Calculated properties

1. Bi6Ga5In [P3m1], under biaxial strain of -2% in the (0001) plane: PBEsol average volume per atom 32 Å^3/atom
2. AlGa2PSb2 [Imm2]: TASK me* 0.28 m0
3. MgCd4Se5 [R-3m]: SevenNet-l3i5 (machine-learned potential) C44 26.99 GPa, Poisson's ratio (Hill) 0.312, polycrystalline longitudinal elastic wave velocity vl 4.029 km s⁻¹, polycrystalline transverse sound velocity 2.107 km s⁻¹, ΘD (elastic) 245.9 K
4. Mg2Ag2Sr3P4 [P-3m1]: PBEsol lowest Γ-point phonon frequency excluding acoustic modes (imaginary reported as negative) 57.06 cm^-1
5. AlGa4InP6 [P3m1]: PBEsol average volume per atom 21 Å^3/atom
6. MnCuAs [P4/nmm]: HSE12 (remark: not the ground state; doubtful: it relaxed to a cell whose proportions differ from the given one's by over 8%) electronic DOS in a window of about ±0.2 eV centered on the Fermi energy 0.105 states/eV per atom, spin polarization P close to the Fermi level 13.78 %, maximum spin magnetic moment on a single atom 4.608 μB [measured: MnCuAs (tetragonal Cu2Sb type, P4/nmm): ordered moment 3.6 μB (film, for Mn, 300 K, neutron diffraction)]
7. Al2YS3 [P-3m1]: HSE06 formation energy from the elements -1.0 eV atom⁻¹
8. Ag2CuAl3 [Cmmm]: HSE12s lowest Γ-point phonon frequency excluding acoustic modes (imaginary reported as negative) 67.65 cm^-1
9. diiron silicide [P-3m1], under biaxial strain of -0.5% in the (0001) plane: LDA electronic DOS in a window of about ±0.2 eV centered on the Fermi energy 0.697 states/eV per atom, spin polarization P close to the Fermi level 31.43 %, maximum spin magnetic moment on a single atom 2.346 μB, total energy per atom referenced to zero strain 0.953 meV atom⁻¹, mean biaxial stress (tension positive) -2.879 GPa
10. Sc2GeN [P63/mmc]: MS-PBEl electronic DOS in a window of about ±0.2 eV centered on the Fermi energy 0.283 states/eV per atom
11. BiNaSe2 [R-3m]: optB86b-vdW+U calculated band gap 1.1 eV
12. TlLi2AsBr6 [R-3]: r2SCAN formation energy from the elements -1.2 eV atom⁻¹
13. 1T-SnSe2 [P-3m1], +2% uniaxial strain along [0001]: rev-vdW-DF2 lowest Γ-point phonon frequency excluding acoustic modes (imaginary reported as negative) 116.0 cm^-1, mean phonon thermal conductivity κph at a temperature of 300 K 5.123 W/(m K), κph(300 K) perpendicular to the c axis 7.199 W/(m K), κL,c(300 K) 0.970 W/(m K), average lattice thermal conductivity of the isotopically pure crystal at 300 K 5.202 W/(m K) [measured: unstrained SnSe2 (P-3m1): thermal conductivity 0.9 W/(m K) (single crystal, along c, 300 K, laser flash), thermal conductivity 6.9 W/(m K) (single crystal, in the basal plane, 300 K, laser flash)]
14. PtAuMoTa [Pmmm]: WC electronic DOS in a window of about ±0.2 eV centered on the Fermi energy 0.927 states/eV per atom, Fermi-surface average of vF 3.373 10⁵ m/s
15. Al5Ru3 [I4mm]: HSE06 (remark: doubtful: it includes the strain energy of another functional's geometry) formation energy from the elements -0.6 eV atom⁻¹
16. SnGaAlMgAs4 [I-4]: PBE0 polycrystalline transverse sound velocity 2.753 km s⁻¹, ΘD (elastic) 311.6 K